Calculated properties

optB88-vdW gives orthorhombic AuPF4 (space group Cmmm) (remark: doubtful: it relaxed to a cell whose proportions differ from the given one's by over 8%) a volume of 16.2 Å³ per atom. DFT (PBE) predicts that cubic Ga4As (space group P-43m) (fixed Ga4P cell) has a calculated band gap of 0.00 eV. DFT (PBE) predicts that MnCo2NiC2 (space group C222) has a largest spin moment on one atom of 3.850 μB. DFT (PBE) predicts that tetragonal barium iron tantalate (space group P4/mmm) (magnetic ordering: ferromagnetic) has a lattice constant a of 4.035 Å, a lattice constant c of 8.536 Å, a density of 7.258 g/cm³ and a mean distance to the nearest neighbour of 2.164 Å. SevenNet-l3i5 (machine-learned potential) predicts that Na2Mg2CS (space group P4mm) has a formation energy of -0.26 eV per atom. SevenNet-l3i5 (machine-learned potential) predicts that Na3Ag2F5 (space group R-3m) has a volume of 14.0 Å³ per atom. MACE-MPA-0 (machine-learned potential) gives Ga2AlN3 (space group P3m1) (-1% biaxial strain in the (0001) plane) an energy relative to the unstrained cell of 2.898 meV/atom and a mean in-plane stress, positive in tension of -4.162 GPa. r2SCAN meta-GGA predicts that cubic InAlO3 (space group Pm-3m) (at 9 GPa) has a density of states within about 0.2 eV of the Fermi level of 0.161 states/eV per atom. rev-vdW-DF2 predicts that rhombohedral Si7C6Ge (space group R3m) (at 8 GPa) has a density of states within about 0.4 eV of the Fermi level of 0.120 states/eV per atom. DFT (PBE) gives rhombohedral Pb4GeSeTe4 (space group R3m) (+0.8% biaxial strain parallel to (0001)) (remark: doubtful) a mean electron effective mass of 0.48 electron masses. Experimentally, unstrained InN (P63mc) has a Debye temperature of 674 K (300 K). MACE-MPA-0 (machine-learned potential) gives rock-salt indium mononitride (space group Fm-3m) (fixed HfN cell) a longitudinal speed of sound in a polycrystal of 7.269 km/s, a transverse speed of sound in a polycrystal of 3.838 km/s and an elastic Debye temperature of 563.6 K. PET-OMAD-S (machine-learned potential) gives CSi2N4 (space group P21/m) a shear modulus (Hill average) of 124.9 GPa, a Young's modulus (Hill average) of 323.1 GPa, a Poisson's ratio (Hill average) of 0.294, a Vickers hardness (empirical estimate) of 18.86 GPa, a longitudinal speed of sound in a polycrystal of 11.44 km/s and a transverse speed of sound in a polycrystal of 6.179 km/s. PBE+D3(BJ) predicts that orthorhombic W2S3Se (space group Pmm2) has a lowest optical phonon at the zone centre (negative if imaginary) of 28.14 cm⁻¹. vdW-DF predicts that tetragonal LiTiO2 (space group P4/mmm) has an elastic Debye temperature of 842.7 K. DFT (PBE) gives tetragonal CdZn3S2Te2 (space group P-4m2) (-0.8% biaxial strain parallel to (001)) a strain normal to the (001) plane of 0.989 %. Measurements on Pd (Fm-3m) find a Young's modulus of 112 GPa. Measurements on Pd (fcc, Fm-3m) find a shear modulus of 46.1 GPa. EAM (force field) predicts that dhcp palladium (space group P6_3/mmc) (initial space group P63/mmc) has a shear modulus (Hill average) of 35.08 GPa, a Young's modulus (Hill average) of 99.29 GPa and an energy relative to the fcc structure of 1.52 meV/atom. DFT-LDA gives Pb2RuNbO6 (space group P4/mcc) a largest spin moment on one atom of 0.373 μB. DFT (PBE) predicts that delta2-molybdenum mononitride (under uniaxial strain of +2.4% in the [0001] direction) has a density of states within about 0.2 eV of the Fermi level of 0.511 states/eV per atom, a mean Fermi velocity of 6.554 10⁵ m/s, an energy relative to the unstrained cell of 10.54 meV/atom and a uniaxial stress, positive in tension of 14.19 GPa. DFT (PBEsol) predicts that monoclinic MnGaSe2Br (space group P2/m) (remark: not the ground state) has a density of states within about 0.2 eV of the Fermi level of 0.217 states/eV per atom, a spin polarisation near the Fermi level of 20.10 % and a largest spin moment on one atom of 4.209 μB. DFT (PBE) gives PtPdSi2 (space group P21/m) a formation energy of -0.62 eV per atom. GFN1-xTB (tight binding) predicts that trigonal SiGe (space group P3m1) (+3% biaxial strain parallel to (0001)) has a calculated smallest direct gap of 0.214 eV. DFT-LDA predicts that orthorhombic Cr3AlB4 (space group Pmmm) (under uniaxial strain of +3% in the [010] direction) has a density of states within about 0.2 eV of the Fermi level of 0.495 states/eV per atom. Measurements on unstrained RbO3Cl (R3m) find a volume of 17.51 Å³/atom (diffraction). PET-OMat-S (machine-learned potential) gives RbO3Cl (space group R3m) (+1.6% uniaxial strain along [1-100]) a volume of 20.2 Å³ per atom. SevenNet-0 (machine-learned potential) gives tetragonal lead zirconate titanate 50/50 (space group P4/mmm) a volume of 13.8 Å³ per atom.